Computed values

Calculations on ThNa2P2 [P-3m1, #164] with GGA-PBEsol yield a mean atomic volume of 24.0 Å^3/atom. With r²SCAN+D3(BJ), we obtain for a Sn atom occupying a La lattice site (Sn_La) (6-fold site) in Ti3La4O12 [R-3, #148] (1 of 8 replaced) a total spin moment per cell of 1 Bohr magnetons and a maximum atom-resolved spin moment of 0.227 Bohr magnetons. Calculations on a 2D sheet of PdPtTe3S [P3m1, #156] (layer number N = 1) with rev-vdW-DF2 (remark: doubtful: the average over energy may be far from the value at the Fermi level itself, and can even change the other way) yield a density of electronic states g(E) within roughly 0.2 eV on either side of the Fermi level of 0.580 states/eV per atom. Calculations on the (100) surface of NbCoAl [Pnma] (6.0 Å film) with HSE yield a workfunction of 4.17 eV. Calculations on AgCeAs2 (100) [P4/nmm, #129] (t_film = 6.1 Å) with optPBE-vdW (remark: doubtful: it includes the strain energy of another functional's geometry) yield a γ_surf of 1.27 J m⁻². With MACE-MPA-0 (machine-learned potential), we obtain for MnHf3Sc3Te2 [P-62m, #189] a C44 of 45.26 GPa, a VRH Poisson's ratio of 0.276, a longitudinal sound velocity vl (polycrystalline) of 3.646 km/s, a shear sound speed (polycrystalline) of 2.029 km/s and a Debye temperature from elastic constants of 241.1 K. With rMS-RPBEl, we obtain for Cr3WV2 [Cmmm, #65] (remark: doubtful: it includes the strain energy of another functional's geometry) an E_form of -0.02 eV per atom. With GGA-PBEsol, we obtain for a neutral O interstitial defect (O_i) in ordered Pb3CdSe0.5Te3.5 [Pm, #6] (32-atom simulation cell) a calculated max. energy gap near EF of 0.335 eV and a calculated occupied-unoccupied gap of 0.335 eV. With HSE, we obtain for ordered SnS0.2Se0.8 (100) [I4/mmm, #139] (t_film = 8.4 Å) a calculated band gap Eg of 1.19 eV. Calculations on ZrSc3 (0001) [P63/mmc, #194] (t_film = 7.6 Å) with r²SCAN yield a density of electronic states g(E) within roughly 0.2 eV on either side of the Fermi level of 1.732 states/eV per atom. Calculations on CoIr5 [P-62m, #189] with MACE-MPA-0 (machine-learned potential) (remark: not the ground state) yield an E_form of 0.05 eV per atom. Calculations on a neutral Te monovacancy (V_Te) (site 6 of 6) in HgCd2Mg3Te6 [Cm, #8] (36-atom simulation cell) with HSE yield a mean radial displacement of the defect's first coordination shell (positive outward) of -0.154 Å and a largest displacement of a host atom of 1.330 Å. Calculations on Co3GaAl3 [R-3m] with HSE yield a density of electronic states g(E) within roughly 0.4 eV on either side of the Fermi level of 0.264 states/eV per atom, a spin polarization near the Fermi level of 23.69 % and a maximum atom-resolved spin moment of 0.573 Bohr magnetons. With HSE, we obtain for Pt2Rh5 (100) [I4/mmm, #139] (t_film = 4.0 Å) a density of electronic states g(E) within roughly 0.2 eV on either side of the Fermi level of 0.939 states/eV per atom. With DFT-LDA, we obtain for a Ca atom occupying a Mg lattice site (Ca_Mg) in SnMnMg [P4/nmm, #129] (1 of 8 replaced) a density of electronic states g(E) within roughly 0.4 eV on either side of the Fermi level of 0.624 states/eV per atom, a spin polarization near the Fermi level of -32.06 %, a total spin moment per cell of 28.77 Bohr magnetons and a maximum atom-resolved spin moment of 3.912 Bohr magnetons. With HSE, we obtain for ordered LaIn0.5Ga0.5 [Fm-3m, #225] a density of electronic states g(E) within roughly 0.2 eV on either side of the Fermi level of 0.356 states/eV per atom and an average electron speed at the Fermi level of 5.151 10⁵ m/s. Calculations on a Gd atom occupying a Sc lattice site (Gd_Sc) in 2H-CuScO2 (1 of 8 replaced) with rev-vdW-DF2+U yield a total spin moment per cell of 7 Bohr magnetons and a maximum atom-resolved spin moment of 6.834 Bohr magnetons. With r²SCAN, we obtain for a Br atom occupying a Se lattice site (Br_Se) in CuKCs4O2Se [P4/mmm, #123] (1 of 4 replaced) (remark: doubtful: the moment doesn't fit the electron count, so bands are partly filled on this k-mesh) a total spin moment per cell of 0.750 Bohr magnetons and a maximum atom-resolved spin moment of 0.006 Bohr magnetons. Calculations on a 2D sheet of ZrHf2S2Se4 [C2/m, #12] (layer number N = 1) with vdW-DF3-opt2 yield a CBM depth below vacuum of 5.30 eV. With HSEsol, we obtain for Co3Si (100) [Pmmn, #59] (t_film = 7.9 Å) (remark: doubtful) a workfunction of 4.50 eV. With r²SCAN+SOC, we obtain for Zn4AuPd3 (110) [P4/mmm, #123] (t_film = 10.2 Å) (remark: doubtful) a density of electronic states g(E) within roughly 0.2 eV on either side of the Fermi level of 0.310 states/eV per atom. Calculations on a 2D sheet of ordered PtS0.5Se1.5 [Cm, #8] (layer number N = 1) with DFT-LDA (remark: doubtful) yield a CBM depth below vacuum of 4.78 eV. With r²SCAN, we obtain for a Cl atom occupying an O lattice site (Cl_O) (6-fold site) in Cu2SrO3 [Cmmm, #65] (1 of 18 replaced) an a-axis lattice constant of 3.975 Å, a lattice parameter b of 11.62 Å, a unit-cell edge length c of 3.565 Å, an average nearest-neighbor distance at the 2-coordinate dopant site of 2.169 Å and a per-atom volume change ΔV/V0 of 4.067 %. With Hartree-Fock, we obtain for TiFe3Bi3PbO12 [P1, #1] (remark: not the ground state) a maximum atom-resolved spin moment of 4.439 Bohr magnetons. When bulk ZrRb2Cl4Br2 (alloy, Fm-3m) is measured, the optical gap is 3.78 eV (optical band gap). With rev-vdW-DF2, we obtain for ZrRb2Cl4Br2 (010) [C2/m, #12] (t_film = 10.9 Å) a calculated band gap Eg of 3.25 eV. With HSEsol, we obtain for GaAgLa6 (100) [I4/mmm, #139] (t_film = 13.3 Å) a density of electronic states g(E) within roughly 0.2 eV on either side of the Fermi level of 0.823 states/eV per atom. Calculations on Fe2ScYCGe2 (010) [Cm, #8] (t_film = 7.7 Å) with GGA-PBEsol yield a density of electronic states g(E) within roughly 0.2 eV on either side of the Fermi level of 0.845 states/eV per atom, a spin polarization near the Fermi level of -13.34 % and a maximum atom-resolved spin moment of 1.029 Bohr magnetons. With PET-MAD-S 1.6 (machine-learned potential), we obtain for a neutral native Nb interstitial (Nb_i) in W3NbS3Se5 [Pm, #6] (24 atoms per supercell, pure elements as reference) (remark: doubtful: it includes the strain energy of another functional's geometry) an E_f of 0.63 eV. With LAK, we obtain for a Co atom occupying a Ti lattice site (Co_Ti) in cubic TiSrO3 (1 of 8 replaced) a total spin moment per cell of 5 Bohr magnetons and a maximum atom-resolved spin moment of 3.294 Bohr magnetons. With r²SCAN, we obtain for AlAg2 (010) [Cm, #8] (t_film = 7.3 Å) a workfunction of 4.32 eV. With DFT-LDA, we obtain for ordered Mg0.25Cd0.5Zn0.25Te0.5S0.5 [Cmm2, #35] (remark: doubtful: it includes the strain energy of another functional's geometry) a mixing enthalpy with respect to P-42m MgCd2ZnTe4 and P-42m MgCd2ZnS4 of 44.43 meV per atom. With optB88-vdW, we obtain for the (100) surface of CaScTaIr2 [I-4m2] (6.5 Å film) a workfunction of 3.95 eV.